Computed values

| Compound | Symmetry | Case | Functional | Volume [Å³ per atom] | measured |
|---|---|---|---|---|---|
| Fe₂Co₃Ge | P3̄m1, trigonal | uniaxial [0001] strain of -2% | PBEsol | 11.1 | - |
| 2H-TaS₂ | - | uniaxial [11̄00] strain of +1.5% | HSE06+D3(BJ) | 18.1 | unstrained TaS2 (P63/mmc): volume 19.18 Å³/atom (diffraction) |
| Ga₃AlP₃As | Amm2, orthorhombic | - | PBEsol | 20.8 | - |
| Ag₂ZnGeS₄ | I4̄2m, tetragonal | - | r²SCAN+SOC | 21.4 | - |
| Y₃SnSb₄ | Pm3̄m, cubic | - | r2SCAN | 30.2 | - |
| Pb₅S₄Se | C2/m, monoclinic | - | r2SCAN | 27.2 | - |
| NaAgO₂ | C2/c, monoclinic | - | AM05 | 15.5 | - |
| MgAs₂ | I4₁22, tetragonal | - | HSE06 | 24.2 | - |
| Ca₃Hf₂PbO₉ | P3̄m1, trigonal | - | r²SCAN+rVV10 | 14.0 | - |
| Au₂HgGeTe₄ | I4̄2m, tetragonal | uniaxial [100] strain of -0.5% | HSE06 | 31.5 | - |
| Ti₂ZnN | P6₃/mmc, hexagonal | +2% equibiaxial strain in (0001) | LDA | 12.7 | - |
| C | Fd-3m | +3% biaxial strain in the (110) plane | LDA | 5.8 | unstrained C (Fd-3m): volume 5.67 Å³/atom (283 K, diffraction) |
| WMoIrCo | Pmmm, orthorhombic | +1.2% equibiaxial strain in (001) | PBEsol | 13.9 | - |
| GdTmIn | P6₃/mmc, hexagonal | - | r2SCAN | 28.7 | - |
| Cu₂GeSSe₂ | Imm2, orthorhombic | - | r2SCAN | 20.4 | - |
| KSeO₂F | P2₁/m, monoclinic | - | r2SCAN | 18.3 | - |